DFT results

ordered Zr0.5Ti0.5O2 (Cmmm), on the lattice of GeTiO4; GGA-PBEsol; theoretical band gap: 2.30 eV; vs experiment: unstrained Zr0.5Ti0.5O2 (alloy, Pbcn): band gap 3.65 eV (diffuse reflectance at room temperature)
Zn2PCl (P3m1), +1% biaxial strain in the (0001) plane; PBEsol+D3(BJ); theoretical band gap: 0.00 eV